Simulation summary

Compound & Symmetry & System & Method & Remark & Result & measured \\
\hline
trigonal O8Si3Ti & P-3m1, No. 164 & P3m1-ordered, unlike-pair fraction 20% & PBEsol & - & density ρ 1.940 g/cm3; ⟨dNN⟩ 1.647 angstrom; cell length a 5.325 angstrom; lattice constant c 18.13 angstrom & - \\
CsAlO2 & Fd-3m & - & PET-OMat-S (machine-learned potential) & - & atomic volume 17.3 Å³ per atom & volume 16.60 Å³/atom (diffraction) \\
monoclinic cesium bisulfate & - & - & MACE-MPA-0 (machine-learned potential) & - & atomic volume 17.9 Å³ per atom & volume 16.35 Å³/atom (diffraction) \\
trigonal Mn5PbSeTe5 & P3m1, No. 156 & - & RPBE & doubtful & mean density of states in a window of roughly ±0.4 eV centred on EF 0.276 states/eV per atom; spin polarization ratio near the Fermi energy -26.45 % & - \\
tetragonal Fe2O6Re & P42/mnm, No. 136 & - & PBE+U & - & atomic volume 11.0 Å³ per atom & - \\
monoclinic F3Li2Na & P2/m, No. 10 & biaxial ε∥ = +0.5%, (010) plane & PBEsol & - & cell length a 5.244 angstrom; unit-cell parameter b 2.990 angstrom; lattice constant c 7.416 angstrom; density ρ 2.681 g/cm3; ⟨dNN⟩ 2.094 angstrom; d_min(Na–first shell) 2.167 angstrom & - \\
Sr2FeO3F & P4/nmm & spins ferromagnetic & PBEsol & - & net magnetic moment μ 0.60 μB/atom & - \\
wurtzite MgO & P63mc & - & GW (G0W0@PBE) & - & calculated smallest valence-to-conduction band gap at the same k-point 5.634 eV & MgO (Fm-3m): band gap 7.67 eV (ground-state structure, not zinc-blende; at Γ) \\
Cr3Si-type Nb3Si & - & - & SCAN & - & mean density of states in a window of roughly ±0.2 eV centred on EF 1.260 states/eV per atom & - \\
trigonal ordered CdS0.5Se0.5 & P3m1, No. 156 & biaxial ε∥ = -1.5%, (0001) plane & PBE & without LO-TO splitting & highest-frequency Γ mode without LO–TO splitting 252 cm-1 & - \\
YSc2InN4 & P2/m & +4.5% shear strain between [100] and [010] & HSE06 & - & calculated energy gap 1.79 eV & - \\
rhombohedral Cu2O6SnW & R-3, No. 148 & - & PBEsol & - & formation energy from the elements -1.39 eV/atom & - \\
trigonal BaBi2Mg2 & P-3m1, No. 164 & - & TPSS & - & atomic volume 34.4 Å³ per atom & volume 33.63 Å³/atom (diffraction) \\
rhombohedral CrO3V & R32, No. 155 & biaxial ε∥ = +2%, (0001) plane & PBE & - & lattice strain Δd/d0 of the (0001) planes -2.150 % & - \\
Sn5Si3 & P3m1 & +1.5% biaxial strain in the (0001) plane, other dimensions held & PBEsol & - & ⟨dNN⟩ 2.606 angstrom; d_min(Sn–first shell) 2.622 angstrom; largest Sn–ligand distance in the first coordination shell 2.843 angstrom & - \\
Pb2SeS & P4/mmm & +0.8% uniaxial strain along [001] & PBE & - & calculated smallest valence-to-conduction band gap at the same k-point 0.376 eV & unstrained PbS0.5Se0.5 (alloy, Fm-3m): band gap 0.33 eV (300 K) \\
trigonal As4Ca3I4P2 & P3m1, No. 156 & - & AM05 & - & mean density of states in a window of roughly ±0.4 eV centred on EF 0.564 states/eV per atom & - \\
orthorhombic GeO6Ti2 & C222, No. 21 & - & PBEsol & - & density ρ 2.607 g/cm3; ⟨dNN⟩ 1.768 angstrom; cell length a 5.648 angstrom; unit-cell parameter b 9.675 angstrom; lattice constant c 6.162 angstrom; ⟨d⟩ from the Ti site to its 4 NNs 1.800 angstrom & - \\
CuPt-ordered In0.5Al0.5P & R3m, No. 160 & biaxial ε∥ = -1.5%, (0001) plane & PET-OMAD-S (machine-learned potential) & - & strain energy Es 4.805 meV/atom; mean in-plane stress (negative in compression) -2.304 GPa & - \\
monoclinic ordered Hf0.5Ti0.5RuO4 & P2/m, No. 10 & +1.2% [100] uniaxial strain & r2SCAN & - & cell length a 4.678 angstrom; unit-cell parameter b 3.098 angstrom; lattice constant c 9.174 angstrom; density ρ 6.951 g/cm3; ⟨dNN⟩ 1.987 angstrom; d_min(Ti–first shell) 1.984 angstrom & - \\
YNbTe2 & P-3m1 & - & PBE & - & formation energy from the elements -0.67 eV/atom & - \\
K4PtNi & R-3m & +2% uniaxial strain along [1-100] & PBEsol & - & lattice constant c 26.13 angstrom; density ρ 3.137 g/cm3; ⟨dNN⟩ 3.227 angstrom; d_min(Ni–first shell) 3.291 angstrom; largest Ni–ligand distance in the first coordination shell 3.350 angstrom; mean transverse strain ε_trans -0.644 % & - \\
trigonal ordered Hf0.5Ti1.5NbN3 & P3m1, No. 156 & - & PBEsol & - & formation energy from the elements -1.65 eV/atom & - \\
B2 TmMg & Pm-3m & - & PET-OMat-S (machine-learned potential) & - & atomic volume 26.3 Å³ per atom & volume 26.24 Å³/atom (diffraction) \\
SrCa3Si8 & C222 & -1.2% uniaxial strain along [010] & PBE+SOC & - & mean density of states in a window of roughly ±0.4 eV centred on EF 0.282 states/eV per atom & - \\
NbRu2Ti & Fm-3m & - & PBEsol & - & avg. Fermi velocity vF 3.422 10⁵ m/s & - \\
Y2Ga3AlN6 & Cm & - & revTPSS & - & average electron effective mass 0.29 m_0 & - \\
tetragonal magnesium titanate (MgTiO3) & P4mm, No. 99 & - & GW (G0W0@LDA) & - & calculated energy gap 4.84 eV & MgTiO3 (geikielite, R-3): band gap 3.7 eV \\
Sn4S3Se & - & sheet, +2.25% biaxial strain in its plane & HSE06@PBE & doubtful & electron affinity (EA) 3.14 eV & - \\
In2GaBi3 & C222 & +1.6% biaxial strain in the (100) plane, other dimensions held & PBEsol & - & mean density of states in a window of roughly ±0.4 eV centred on EF 0.381 states/eV per atom; mean in-plane stress (negative in compression) 1.413 GPa & - \\
cubic gold(I) sulfide (Au2S) & Pn-3m, No. 224 & - & WC & - & atomic volume 24.2 Å³ per atom & volume 21.09 Å³/atom (diffraction) \\
PbNi2TlF9 & C2/c & - & r2SCAN & - & largest atomic spin magnetic moment 1.760 μ_B & - \\